{"formula": "L12 scandium trialuminide", "sg": "#221", "xc": "DFT-PBEsol", "lattice constant a [angstrom]": 4.073, "calculated density [g cm⁻³]": 3.095, "mean NN distance [angstrom]": 2.880, "observed": "a = 4.103 Å (L12 ordered cubic, 300 K), density = 3.032 g/cm³ (X-ray density)"}
{"formula": "Na2HI", "sg": "#123", "xc": "DFT-PBE", "directionally averaged hole effective mass (harmonic mean) [mₑ]": 1.317}
{"formula": "TaRuCo2", "sg": "#123", "xc": "DFT-PBE", "frequency of the lowest Γ-point optical mode (negative values denote imaginary frequencies) [1/cm]": 136.0}
{"formula": "Mg2Si", "sg": "Fm-3m", "case": "-2.25% uniaxial strain along [110]", "xc": "DFT-r2SCAN", "volume per atom [Å^3/atom]": 21, "observed": "unstrained Mg2Si (Fm-3m): volume = 21.34 Å³/atom (diffraction)"}
{"formula": "Na2BrCl", "sg": "P4/mmm", "xc": "rSCAN", "directionally averaged hole effective mass (harmonic mean) [mₑ]": 1.141, "E_mix (ref. NaCl and NaBr, both Fm-3m) [meV per atom]": 12.79}
{"formula": "IrPtNiAl3", "sg": "#99", "xc": "DFT (LDA)", "density of electronic states g(E) within roughly 0.2 eV on either side of the Fermi level [states/eV per atom]": 0.310}
{"formula": "scheelite-type SrMoO4", "sg": "I41/a", "xc": "GW (G0W0 from PBE)", "calculated band-gap energy [eV]": 5.9}
{"formula": "CdCl2", "sg": "R-3m", "case": "+1.6% uniaxial strain along [11-20]", "xc": "PBE+D3(BJ)", "volume per atom [Å^3/atom]": 25, "observed": "unstrained CdCl2 (R-3m): volume = 24.94 Å³/atom (diffraction)"}
{"formula": "aluminum antimonide (AlSb)", "case": "uniaxial strain ∥ [110]: +1.5%", "xc": "DFT-PBEsol", "G_VRH [GPa]": 29.09, "Hill-averaged Young's modulus [GPa]": 73.63, "total energy per atom referenced to zero strain [meV per atom]": 1.501, "uniaxial stress σ (positive in tension) [GPa]": 1.135, "Poisson's ratio (Voigt–Reuss–Hill average)": 0.266, "observed": "unstrained AlSb (F-43m): shear modulus = 31.9 GPa, Young's modulus = 83 GPa (polycrystal, 298 K), Poisson's ratio = 0.268 (isotropic average of measured elastic constants)"}
{"formula": "gallium phosphide (GaP)", "xc": "DFT-PBEsol", "volume per atom [Å^3/atom]": 20, "observed": "volume = 20.24 Å³/atom (diffraction)"}
{"formula": "YCd", "sg": "Pm-3m", "xc": "DFT-PBEsol", "density of electronic states g(E) within roughly 0.4 eV on either side of the Fermi level [states/eV per atom]": 0.957, "G_VRH [GPa]": 29.48, "Hill-averaged Young's modulus [GPa]": 76.71, "elastic stiffness constant C11 [GPa]": 83.92, "elastic stiffness constant C12 [GPa]": 54.48, "elastic stiffness constant C44 [GPa]": 46.77}
{"formula": "ThCr2Si2-type LaCo2Si2", "xc": "DFT-PBEsol", "lattice constant a [angstrom]": 3.929, "lattice parameter c [angstrom]": 10.08, "calculated density [g cm⁻³]": 6.678, "mean NN distance [angstrom]": 2.436, "observed": "a = 4.018, c = 10.08 Å (diffraction)"}